DFT results

Compound; Space group; System; Theory; Remark; Result; lab value
HCrO2; I4/m; -; r2SCAN+rVV10; doubtful: it includes the strain energy of another functional's geometry; total-energy difference E − E_Cmcm 64.21 meV atom⁻¹; -
ordered TiSi0.75Ge0.25; P2/m; -; PBEsol; -; cell volume per atom 14.5 A^3/atom; -
Ge2Au2Te5; P-3m1; -; LDA; doubtful: it includes the strain energy of another functional's geometry; formation energy from the elements -0.01 eV per atom; -
LaInO3; Pm-3m; -; PBEsol; -; total-energy difference E − E_R-3c 268.6 meV atom⁻¹; -
2H-SiC; P6_3mc; +2% biaxial strain in the (0001) plane; GFN1-xTB (tight binding); -; computed lowest direct bandgap 4.299 eV; unstrained SiC (3C, F-43m): smallest direct gap = 6.0 eV (298 K)
WRuIrCo; Pmmm; +1.5% uniaxial strain along [100], other dimensions held; PBEsol; -; "density of states N(E) averaged over approximately E_F ± 0.2 eV 0.544 states/eV per atom; mean magnitude of the group velocity on the Fermi surface 4.593 10⁵ m/s; strain-induced change in total energy 4.686 meV atom⁻¹; uniaxial tensile stress (negative in compression) 7.635 GPa"; -
As2Se3; -; sheet; TPSS; -; CBM depth below vacuum 4.32 eV; -
NbW; Pm-3m; at 12 GPa; r2SCAN+SOC; doubtful: the k-mesh, or the interpolation on it, may be too coarse; density of states N(E) averaged over approximately E_F ± 0.2 eV 0.522 states/eV per atom; -
HfTe2; P-3m1; +2.4% biaxial strain in the (0001) plane; PBE+D3(BJ); -; computed bandgap 0.00 eV; -
Mo3ReS4Se4; P3m1; -; PBE+D3(BJ); -; cell volume per atom 18.2 A^3/atom; -
rock-salt ZrN; Fm-3m; +4.5% biaxial strain in the (110) plane; RPBE; -; "density of states N(E) averaged over approximately E_F ± 0.2 eV 0.352 states/eV per atom; mean magnitude of the group velocity on the Fermi surface 9.442 10⁵ m/s; strain-induced change in total energy 63.91 meV atom⁻¹; mean biaxial stress (tension positive) 17.72 GPa"; -
HfPtTe4; P2/m; -; LDA; doubtful: it includes the strain energy of another functional's geometry; formation energy from the elements -0.46 eV per atom; -
ordered WSe0.5Te1.5; -; 2D form, +0.75% uniaxial strain in its plane, at right angles to a shortest lattice vector; PET-OMat-S (machine-learned potential); without LO-TO splitting; top zone-centre optical mode 259 cm^-1; -
ordered AlTa0.5Nb0.5O4; Cm; -; MACE-MPA-0+D3(BJ) (machine-learned potential); -; cell volume per atom 12.1 A^3/atom; -
EuMoBC; Pnma; -; PBE+U; -; cell volume per atom 15.6 A^3/atom; -
Sc2O3; Ia-3; on the lattice of In2O3; PBE; -; "mean nearest-neighbour (NN) spacing 2.199 Å; avg. NN distance at the Sc site (6 neighbors) 2.212 Å"; -
ordered Sn0.25Si0.25Ge0.5O2; C2/m; C2/m order with 33% unlike pairs; rigid-ion Morse (force field); -; bulk modulus 270 GPa; -
GaBiO4; P3121; -; PBE0@PBE; -; computed lowest direct bandgap 3.114 eV; -
La3TiAl2O9; P4/mmm; -; PBEsol; -; "crystal density 6.567 g/cm3; mean nearest-neighbour (NN) spacing 2.048 Å; unit-cell edge length a 3.822 Å; lattice constant c 11.47 Å; avg. NN distance at the Ti site (6 neighbors) 1.943 Å"; -
ordered Ba0.5Sr0.5RuO3; Amm2; +2% uniaxial strain along [100]; PBE; -; "distance from strontium to the furthest atom in its first coordination sphere 2.650 Å; average strain perpendicular to the loading direction -0.649 %"; -
CdZnSe2; P3m1; -; PBE+D3; -; cell volume per atom 25.8 A^3/atom; -
SmMnP; Cmcm; -; PBE; -; "unit-cell edge length a 4.050 Å; lattice parameter b 7.016 Å; lattice constant c 16.25 Å"; -
Pt3Fe; P4/mmm; +2.4% biaxial strain in the (001) plane; PBE; -; "unit-cell edge length a 4.012 Å; lattice constant c 3.762 Å; crystal density 17.58 g/cm3; mean nearest-neighbour (NN) spacing 2.750 Å; shortest Pt nearest-neighbour distance 2.750 Å; distance from platinum to the furthest atom in its first coordination sphere 2.837 Å"; unstrained Pt3Fe (isoferroplatinum, Pm-3m): density = 18.42 g/cm³ (calculated from X-ray cell)
NbVN2; P3m1; -0.5% biaxial strain in the (0001) plane; PBE; -; "unit-cell edge length a 2.850 Å; lattice constant c 11.11 Å; crystal density 7.304 g/cm3; mean nearest-neighbour (NN) spacing 2.132 Å; shortest Nb nearest-neighbour distance 2.187 Å; distance from niobium to the furthest atom in its first coordination sphere 2.238 Å"; -
w-BN; -; -; non-SCC DFTB (tight binding); -; computed bandgap 8.85 eV; BN (hexagonal layered, P63/mmc): band gap = 6.08 eV (two-photon excitation spectroscopy)
NiPtAg2Cu4; P4/mmm; +2.4% biaxial strain in the (001) plane, other dimensions held; PET-OMAD-S (machine-learned potential); -; "strain-induced change in total energy 14.23 meV atom⁻¹; mean biaxial stress (tension positive) 6.883 GPa"; -
BiSbS3; -; 2D form; LDA; -; computed lowest direct bandgap 1.163 eV; -
CoNi2Pd; Cmmm; -; MACE-MPA-0 (machine-learned potential); -; bulk modulus 194 GPa; -
CoW3; Fm-3m; -; PBE; -; "density of states N(E) averaged over approximately E_F ± 0.2 eV 0.988 states/eV per atom; mean magnitude of the group velocity on the Fermi surface 2.661 10⁵ m/s; spin polarization near E_F -15.82 %; maximum local spin moment 1.091 μB"; -
KTlTeCl6; P4_2/mmc; at 3 GPa; HSE06@PBE; -; computed bandgap 2.78 eV; -
Ca2SrPBi; P4/mmm; -; PBE; -; "crystal density 4.150 g/cm3; mean nearest-neighbour (NN) spacing 2.953 Å; unit-cell edge length a 4.343 Å; lattice constant c 8.650 Å; avg. NN distance at the Ca site (6 neighbors) 3.286 Å"; -
MnFeB8; P2/m; -; PET-OMat-S (machine-learned potential); -; formation energy from the elements -0.22 eV per atom; -